Within r2SCAN+rVV10, NaPt₂AlO₆ in Cmcm, #63 is found to have a D_calc of 6.93 g/cm³, a decomposition energy ΔEd (compound minus competing phases) of 35 meV atom⁻¹ and an E_coh of 4.94 eV/atom.

CsLiCl2 in P4/mmm was studied in DFT (r2SCAN), where its magnetic moment equals 0.00 μ_B/atom.

RbCu₂F₇ in Cmmm, #65 was studied in DFT (r2SCAN), where its maximum atomic magnetic moment μ_max equals 1.09 μ_B, its magnetization equals 0.00 T and its magnetic energy difference ΔE = E_other − EFM (lowest-energy other order) equals -302 meV per magnetic atom.

Within DFT (r2SCAN), GdRu₄Ge₄Sb₂ in I-42m, #121 is found to have a shear modulus of elasticity of 46 GPa and a Young's modulus (Y) of 126 GPa.

Y2Bi4Se9 in C2/m was studied in r2SCAN+rVV10, where its cell volume per atom equals 29.0 A^3/atom.

Within r2SCAN+rVV10, Ag₂ReI₆ in R-3, #148 is found to have an E_form of -0.14 eV/atom.

Within DFT (PBE), β-lithium gallate is found to have a cell volume per atom of 11.2 A^3/atom. Measurements on it find a volume of 10.75 Å³/atom (diffraction).

calcium fluoroberyllate in Cmcm, #63 was studied in DFT (r2SCAN), where its electronic part of the relative permittivity at the r²SCAN level equals 2.02.

Within DFT (PBE), ErRuSi in Pnma, #62 is found to have a bulk modulus B of 138 GPa.

Ba₆FeO₇ in Immm, #71 was studied in r2SCANh, where its electronic band gap (r2SCANh hybrid meta-GGA) equals 1.50 eV and its offset of the lowest direct bandgap above the fundamental bandgap with the r2SCANh hybrid functional equals 0.43 eV.

rhodium oxyhydroxide in Pmn2₁, #31 was studied in r2SCAN+rVV10, where its D_calc equals 6.92 g/cm³ and its E_coh equals 4.53 eV/atom.

NaV₂SiO₆ in C2, #5 was studied in r2SCAN+U, where its maximum atomic magnetic moment μ_max equals 1.54 μ_B, its magnetization equals 0.31 T and its magnetic energy difference ΔE = E_other − EFM (lowest-energy other order) equals 14 meV per magnetic atom.